Calculated properties

compound & space group & case & method & remark & result & expt. \\
\hline
HgHfCl6 & R-3 & - & r²SCAN+D3(BJ)-ATM & - & me* 0.76 m_0 & - \\
LiLaNI & R3m & - & PET-OMAD-S+D3(BJ) (machine-learned potential) & without LO-TO splitting & ω_max(Γ) 587 cm-1 & - \\
Au₄AgSn₃ & Pmm2 & -1% uniaxial strain parallel to [001] & r2SCAN & - & unit cell dimension a 4.345 angstrom; b 5.669 angstrom; unit-cell edge length c 7.204 angstrom; calculated density 11.71 g/cm³; mean nearest-neighbour (NN) spacing 2.815 angstrom; shortest Ag–neighbor distance in the first coordination shell 2.825 angstrom & - \\
V3In & Pm-3n & on the lattice of Ta3In & PBEsol & - & net magnetization 0.5 μB per atom & - \\
copper cadmium tin selenide & I4̄2m & using the Cu₂ZnSnSe₄ cell parameters & HISS & - & computed Eg^dir 1.177 eV & unstrained Cu2CdSnSe4 (I-42m): band gap 0.98 eV \\
Pb2ZnI6 & P-31m & on the lattice of Pb2CdI6 & evGW0@r²SCAN & - & computed Eg^dir 3.678 eV & - \\
VIrAl₂ & P4/mmm & - & HSE06 & - & lowest zone-center optical phonon frequency (negative if imaginary) 118.8 cm-1 & - \\
Pb4SnS3TeSe & Imm2 & - & PBEsol & doubtful: the cell and its end members may not have kept one structure & ΔH_mix relative to Pb₄SnS₃Se₂ (Imm2) and Pb₄SnS₃Te₂ (Imm2) 1.448 meV/atom & - \\
Ta₃AgAu₂ & C2/m & - & PBEsol & - & incompressibility 206 GPa & - \\
K2HgBr3Cl & Cm & - & r2SCAN & - & ω_max(Γ) of the simulation cell 246.9 cm-1 & - \\
LiRbK₂OI₂ & I4mm & - & HSE06 & - & calculated density 2.948 g/cm³; mean nearest-neighbour (NN) spacing 2.707 angstrom; unit cell dimension a 5.358 angstrom; unit-cell edge length c 17.28 angstrom; average distance from the Li site to its first coordination shell 1.721 angstrom & - \\
BeTe & P42/mnm & - & SOGGA11-X & - & computed energy gap 4.3 eV & BeTe (zinc blende, F-43m): band gap 2.8 eV (300 K, indirect, optical reflection) \\